Calculated properties

When GaTe0.5Se0.5 (alloy, monoclinic, C2/m) is measured, the band gap is 1.8 eV (nanostructure, photoluminescence). When rhombohedral ordered GaTe$_{0.5}$Se$_{0.5}$ (R3m, No. 160) (+2% biaxial strain parallel to (0001)) is calculated with HSE06@PBE (remark: doubtful: the gap is so narrow that the bands may be crossed or inverted), the computed band gap is 0.1 eV. We ran CHGNet 0.3.0 (machine-learned potential) on a free-standing 2D crystal of ordered NbS$_{0.5}$Se$_{1.5}$ and found that its mean in-plane Young's modulus of the sheet is 33.13 N/m. When tetragonal ordered Cd$_{0.5}$Zn$_{0.5}$SnO$_2$ (P4mm, No. 99) (at the lattice parameters of CuSn$_2$ZnO$_4$) is calculated with PBE+D3(BJ), the mean distance to the nearest neighbour is 2.131 Å and the mean distance from the Cd site to its 4 nearest neighbours is 2.224 Å. In the lab, Cs (Im-3m) shows a bulk modulus of 2.1 GPa (bcc). We ran PW91 on bcc cesium and found that its bulk modulus is 2 GPa. We ran hybrid DFT (HSE06) on a free-standing 2D crystal of In₆TeSSe₄ (remark: doubtful: a label or description may not fit the structure that was computed) and found that its computed smallest direct gap is 2.019 eV. When monoclinic ordered PbSn$_2$S$_{1.5}$Se$_{1.5}$ (Pm, No. 6) (uniaxial strain ε = -1% along [001]) is calculated with DFT (LDA), the energy relative to the unstrained cell is 0.399 meV/atom and the uniaxial stress, positive in tension is -0.549 GPa. When monoclinic GeSi$_3$C$_3$Sn (Pm, No. 6) is calculated with PET-OMat-S (machine-learned potential), the bulk modulus is 132 GPa. We ran DFT (PBE) on orthorhombic Mg$_2$ZrO$_4$ (Imma, No. 74) and found that its computed smallest direct gap is 3.996 eV. When HgCdS2 (P63mc) is calculated with DFT (PBEsol), the volume is 25 Å³/atom. We ran MACE-MPA-0 (machine-learned potential) on L12 AuPd$_3$ and found that its lowest optical phonon at the zone centre (negative if imaginary) is 114.6 cm⁻¹. We ran r2SCAN+rVV10 on rhombohedral GST124 (GeSb$_2$Te$_4$) (R$\bar{3}$m, No. 166) and found that its density of states within about 0.2 eV of the Fermi level is 0.333 states/eV per atom and its energy relative to the I-4m2 structure is 19.39 meV/atom. When a free-standing 2D crystal of cadmium chloride (CdCl$_2$) is calculated with hybrid DFT (HSE06), the computed smallest direct gap is 5.334 eV.